First-principles data

Q: What does r2SCAN+rVV10 give for rhombohedral indium monosulfide (#166)?
A: The volume is 26.4 Å^3/atom.
Experimentally, InS (Pnnm) has a volume of 23.29 Å³/atom (diffraction).